Ru5GeSi4 (P4/mmm) | PBEsol | formation energy from the elements -0.62 eV per atom
Se3 Sn1 (P21/m) | r²SCAN | formation energy from the elements -0.17 eV per atom
Co4 Ge1 Mn4 Sn3 Ti4 (P-43m) | BLYP (remark: doubtful: it includes the strain energy of another functional's geometry) | formation energy from the elements -0.11 eV per atom
Cr1 N1 Ti1 (P4/nmm) | PBEsol | formation energy from the elements -1.26 eV per atom
L21 TaNi2Al | HSE06 (remark: doubtful: it includes the strain energy of another functional's geometry) | formation energy from the elements -0.49 eV per atom
Ca1 O3 Ru1 (R-3c) | SevenNet-l3i5 (machine-learned potential) | formation energy from the elements -1.78 eV per atom
SrInGaO4 (Imma) | HSE06 | formation energy from the elements -2.02 eV per atom
Ga1 Ge1 In2 La6 (F222) | OFR2 (remark: doubtful: it includes the strain energy of another functional's geometry) | formation energy from the elements -0.59 eV per atom
Ag1 Cu1 Zn2 (I-4m2) | HSE06 (remark: doubtful: it includes the strain energy of another functional's geometry) | formation energy from the elements -0.05 eV per atom
Ag1 F5 Fr1 (C2/m) | PET-MAD-S 1.6 (machine-learned potential) | formation energy from the elements -1.75 eV per atom
Pb8 S1 Se3 Te4 (Pm) | LDA (remark: doubtful: it includes the strain energy of another functional's geometry) | formation energy from the elements -0.39 eV per atom
VPd3Cu2 (P4/mmm) | PBEsol | formation energy from the elements -0.17 eV per atom
Zr2Ti2CN3 (R3m) | PBEsol | formation energy from the elements -1.67 eV per atom
Pb2 S3 Se3 Sn4 (P2/m) | PBEsol | formation energy from the elements -0.48 eV per atom
Ni3 Sn4 (R-3m) | SevenNet-0 (machine-learned potential) | formation energy from the elements -0.21 eV per atom; vs observed: Ni3 Sn4 (C2/m): formation enthalpy = -168 kJ/mol, or -0.2487 eV/atom (solution calorimetry in liquid tin)
As5 Bi1 Y6 (C2/m) | PET-OMAD-S (machine-learned potential) | formation energy from the elements -1.46 eV per atom